Within rev-vdW-DF2, an ultrathin sheet of ordered WS1.5Se0.5 in Pmn21, #31 (layer number N = 1) (remark: doubtful) is found to have an EA of 3.7 eV.
Within r²SCAN+rVV10, a (001)-oriented surface of c-Si (H-capped slab of thickness 6.8 Å) is found to have an EA of 3.6 eV.
Within HSEsol, the (100) surface of HgCd2SeTe2 in I-4m2 (9.2 Å film) is found to have an EA of 4.3 eV.
An ultrathin sheet of HfSn3S8 in C2/m, #12 (layer number N = 1) was studied in PBE+D3(BJ), where its EA equals 5.8 eV.
Within HSE06@PBE, a (001)-oriented surface of ordered Na2Zn0.5Cd0.5S2 in I222, #23 (slab thickness = 21.8 Å) is found to have an EA of 2.4 eV.
A (010)-oriented surface of Rb4PdPtC4 in C2/m, #12 (slab thickness = 10.7 Å) was studied in DFT (r2SCAN), where its EA equals 0.9 eV.
A sheet of TaReS4 in Pm (3 layers) was studied in r²SCAN+rVV10 (remark: doubtful), where its EA equals 4.6 eV.
Within DFT (LDA), an ultrathin sheet of Sb3AsN4 (remark: doubtful: it relaxed to a cell whose proportions differ from the given one's by over 8%) is found to have an EA of 3.1 eV.
A sheet of BiSbS3 was studied in DFT-PBE, where its EA equals 5.2 eV.
A (010)-oriented surface of ordered In0.6Al0.4As0.8Sb0.2 in Cm, #8 (slab thickness = 6.4 Å) was studied in HSE06+D3(BJ), where its EA equals 4.6 eV.
A (10-10)-oriented surface of wurtzite GaN in P63mc, #186 (slab thickness = 11.2 Å) was studied in HSE06@PBE, where its EA equals 3.9 eV. When the (10-10) surface of GaN (P63mc) is measured, the electron affinity is 4.06 eV ((10-10) face, scanning tunnelling spectroscopy in vacuum).
Within HSE06@PBE, a (110)-oriented surface of tetragonal LiInO2 (slab thickness = 6.1 Å) is found to have an EA of 3.6 eV.
A (11-20)-oriented surface of ordered InP0.5Sb0.5 in R3m, #160 (slab thickness = 6.6 Å) was studied in DFT-PBEsol, where its EA equals 4.6 eV.
Within DFT-PBEsol, the (001) surface of CaWO4 in I41/a (8.6 Å film) is found to have an EA of 3.6 eV.
Within DFT (r2SCAN), a (100)-oriented surface of tetragonal YOF in P4/nmm, #129 (slab thickness = 5.7 Å) is found to have an EA of 1.0 eV.
Within rVV10, a (100)-oriented surface of Li2HfO3 in C2/m, #12 (slab thickness = 18.7 Å) is found to have an EA of 1.9 eV.